First-principles data

revTPSS run on ScSb (P63/mmc, hexagonal) finished: volume = 25.4 Å³ per atom [expt.: ScSb (Fm-3m): volume 25.14 Å³/atom (diffraction)]
HSE06+D3 run on CuAs2O6 (P-1, triclinic) finished: net moment = 0.11 μB per atom
M06-SX run on C2H6Zn (P21/c, monoclinic), at 2 GPa finished: theoretical smallest direct gap = 5.886 eV
BEEF-vdW run on LiAuBi2Se4 (P2/m) (remark: doubtful: it includes the strain energy of another functional's geometry) finished: energy of formation = -0.41 eV per atom